DFT results

We ran DFT-r2SCAN on orthorhombic Cu₆Se₃S in Cmm2, no. 35 and found that its average volume per atom is 16.8 Å3/atom. We ran DFT-r2SCAN on monoclinic Co₃GeSi₂ in P2₁, no. 4 and found that its average volume per atom is 11.0 Å3/atom. We ran DFT-r2SCAN on Ca17CuMo5ReO36 in P1 and found that its average volume per atom is 13.8 Å3/atom. When CsNb16Si4Te16 in P4/m is calculated with r2SCAN+rVV10, the average volume per atom is 28.2 Å3/atom. When rhombohedral CsHf₄Zr₂N₇ in R3̄m, no. 166 is calculated with DFT-r2SCAN, the average volume per atom is 13.3 Å3/atom. We ran r2SCAN+D4 on triclinic C₃₂H₃₄BO₄N in P1, no. 1 and found that its average volume per atom is 9.0 Å3/atom. When orthorhombic LaRu₂C₂ in Fddd, no. 70 is calculated with DFT-r2SCAN, the average volume per atom is 14.1 Å3/atom. When In8W7Se14S8 in R3 is calculated with DFT-r2SCAN, the average volume per atom is 26.3 Å3/atom. When hexagonal V₂GaN in P6₃/mmc, no. 194 is calculated with DFT-r2SCAN, the average volume per atom is 11.7 Å3/atom. When trigonal TlBa₆TiRu₄O₁₈ in P3̄m1, no. 164 is calculated with r2SCAN+rVV10, the average volume per atom is 14.8 Å3/atom. When orthorhombic RbOsO₄ in Pbcn, no. 60 is calculated with r2SCAN+rVV10, the average volume per atom is 19.1 Å3/atom. We ran r2SCAN+rVV10 on KIr2ZnGe2 in P4/nmm and found that its average volume per atom is 20.1 Å3/atom. When Na4PtOS2 in Pbam is calculated with DFT-r2SCAN, the average volume per atom is 17.7 Å3/atom. We ran DFT-r2SCAN on Cu3O2 in R-3m and found that its average volume per atom is 12.6 Å3/atom. We ran DFT-r2SCAN on orthorhombic MgNiPt₅Au₃ in Pmm2, no. 25 and found that its average volume per atom is 15.5 Å3/atom. We ran DFT-r2SCAN on rhombohedral SrLa₃Al₄O₁₂ in R3̄m, no. 166 and found that its average volume per atom is 10.9 Å3/atom. We ran DFT-r2SCAN on trigonal In₆Zr₉N₁₃ in P3̄m1, no. 164 and found that its average volume per atom is 15.3 Å3/atom. We ran DFT-PBEsol on cubic Cu₄Al₄PSe₆Br in F4̄3m, no. 216 and found that its average volume per atom is 21.2 Å3/atom. When rhombohedral Pd₁₂Ag₆Tl in R3̄, no. 148 is calculated with DFT-r2SCAN, the average volume per atom is 15.9 Å3/atom. We ran DFT-r2SCAN on hexagonal Au₂Sn₃ in P6₃/mmc, no. 194 and found that its average volume per atom is 24.4 Å3/atom. We ran DFT-r2SCAN on orthorhombic NaSn₂I₃Br₂ in Cmcm, no. 63 and found that its average volume per atom is 41.0 Å3/atom. When orthorhombic CuGaO₂ in Pna2₁, no. 33 (nonmagnetic calculation) is calculated with HSE06+D3, the average volume per atom is 11.6 Å3/atom. In the lab, CuGaO2 (Pna21) shows a volume of 11.90 Å³/atom (293 K, diffraction). We ran r2SCAN+U on tetragonal BaSrNi₄V₄O₁₆ in I4̄c2, no. 120 and found that its average volume per atom is 12.1 Å3/atom. We ran DFT-r2SCAN on orthorhombic GdLuAl₂O₆ in Pmn2₁, no. 31 and found that its average volume per atom is 10.2 Å3/atom.